{"formula": "monoclinic HfZrSe4", "sg": "C2/m", "xc": "PBE+D3(BJ)", "average Zr-site bond length (6 nearest neighbors) [angstrom]": 2.682}
{"formula": "monoclinic GaAl3O6", "sg": "Cm", "case": "-1% (100) biaxial strain", "xc": "DFT (PBE)", "calculated energy band gap [eV]": 3.75, "measured": "GaAl3O6 (alloy, R-3c): band gap = 7.88 eV (film, XPS energy-loss onset)"}
{"formula": "orthorhombic Nb3WO8", "sg": "Cmmm", "xc": "DFT-LDA", "near-Fermi-level density of states (DOS, window half-width ≈ 0.4 eV) [states/eV per atom]": 0.470}
{"formula": "monoclinic Sn3CdMgSe5", "sg": "Cm", "xc": "HSE06@PBE", "calculated energy band gap [eV]": 0.74}
{"formula": "gallium telluride", "case": "2D sheet, in-plane strain: +3%, biaxial", "xc": "PBE+D4", "EA [eV]": 3.98}
{"formula": "trigonal Ge7Si", "sg": "P3m1", "case": "-1% (0001) biaxial strain", "xc": "Tersoff (force field)", "V/N [Å³ per atom]": 21.9}
{"formula": "HfTi3N4", "sg": "C2/m", "case": "-2% biaxial strain in the (100) plane", "xc": "r2SCAN meta-GGA", "distance from N to its farthest first-shell neighbor [angstrom]": 2.188, "strain along the (100) plane normal [%]": 1.452}
{"formula": "orthorhombic Sn2SiGe3", "sg": "Imm2", "xc": "RPBE", "near-Fermi-level density of states (DOS, window half-width ≈ 0.2 eV) [states/eV per atom]": 0.041}
{"formula": "tetragonal Li2PbTiO4", "sg": "I-4m2", "case": "P = 6 GPa", "xc": "DFT (PBE)", "remark": "doubtful: the gap is so narrow that the bands may be inverted", "hole conductivity effective mass (directional harmonic mean) [m₀]": 0.665}
{"formula": "tetragonal BaLiAgGeSe4", "sg": "I-4", "xc": "DFT (PBEsol)", "remark": "doubtful", "static relative permittivity": 11.3}
{"formula": "orthorhombic tantalum hemicarbide", "sg": "Pbcn", "xc": "DFT (PBEsol)", "ΔE_f [eV per atom]": -0.62, "measured": "Ta2C (P-3m1): formation enthalpy = -203 kJ/mol (298 K)"}
{"formula": "cubic Ba2HfZrO6", "sg": "Fm-3m", "case": "under biaxial strain of -3% in the (001) plane, other dimensions fixed", "xc": "DFT (PBEsol)", "nearest-neighbor distance averaged over all atoms [angstrom]": 2.198, "minimum first-shell distance around Ba [angstrom]": 2.862, "distance from Ba to its farthest first-shell neighbor [angstrom]": 2.907}